## TaPd9Ga2 (I4/mmm), 56% unlike-species pairs, I4/mmm ordering
GGA-PBEsol results
volume: 15 Å³ per atom

## ordered Mg0.5Hg0.5Se (I-42d)
GGA-PBEsol results
formation energy: -0.7 eV per atom

## stannite Cu2MnGeSe4
LDA results
remark: doubtful: it includes the strain energy of another functional's geometry
formation energy: -0.2 eV per atom

## Sn3S2Te4 (P3m1)
rev-vdW-DF2 results
density of states within about 0.2 eV of the Fermi level: 0.478 states/eV per atom

## TaPd7 (I4/mmm)
GGA-PBEsol results
lattice constant a: 3.919 Å
lattice constant c: 15.38 Å
density: 13.02 g/cm³
mean distance to the nearest neighbour: 2.723 Å

## C14H8Se2 (P2_1/c), under biaxial strain of -1% in the (100) plane
r2SCAN+D3(BJ) results
lattice constant a: 11.82 Å
lattice constant b: 5.935 Å
lattice constant c: 8.086 Å
density: 2.051 g/cm³
mean distance to the nearest neighbour: 1.226 Å
shortest distance from Se to its first shell of neighbours: 1.879 Å
observed: C14H8Se2 (P21/c): a = 12.037, b = 6.025, c = 8.42 Å (on the paper's own axes)

## Co2In2SnSb (R3m)
r²SCAN results
density of states within about 0.2 eV of the Fermi level: 0.677 states/eV per atom
shear modulus (Hill average): 39.12 GPa
Young's modulus (Hill average): 103.8 GPa
elastic constant C11: 145.6 GPa
elastic constant C12: 78.11 GPa
elastic constant C13: 76.80 GPa

## Ti2CuAl (P2_1/m), +1.2% uniaxial deformation along [100]
r²SCAN results
lattice constant a: 5.724 Å
lattice constant b: 2.882 Å
lattice constant c: 7.916 Å
density: 5.065 g/cm³
mean distance to the nearest neighbour: 2.624 Å
shortest distance from Cu to its first shell of neighbours: 2.506 Å

## ErV2 (P6/mmm)
HSE results
calculated band gap: 0.0 eV

## Ni2Cu (P2/m)
TM results
calculated band gap: 0.0 eV

## CaRuCuSi2 (I-4m2), (001) biaxial strain, ε_∥ = -1.5%, ε_⊥ = 0
GGA-PBEsol results
remark: doubtful
energy relative to the unstrained cell: 5.722 meV/atom

## C17H15NO4 (P1)
r2SCAN+D3(BJ) results
lattice constant a: 6.140 Å
lattice constant b: 7.549 Å
lattice constant c: 7.909 Å
density: 1.442 g/cm³
mean distance to the nearest neighbour: 1.122 Å
observed: a = 6.472, b = 7.728, c = 7.996 Å (single crystal, 293.15 K, single-crystal X-ray diffraction, on the paper's own axes)

## Mg4La4CdAg3In4 (P-43m)
GAM results
volume: 26 Å³ per atom

## HfMnCoPt (Pmmm), -1% biaxial strain in the (001) plane
MACE-MPA-0 (machine-learned potential) results
volume: 15 Å³ per atom

## CO2 (R-3m), at 0.5 GPa
mTASK results
calculated smallest direct gap: 10.19 eV

## USn (Pm-3m)
r²SCAN results
calculated band gap: 0.0 eV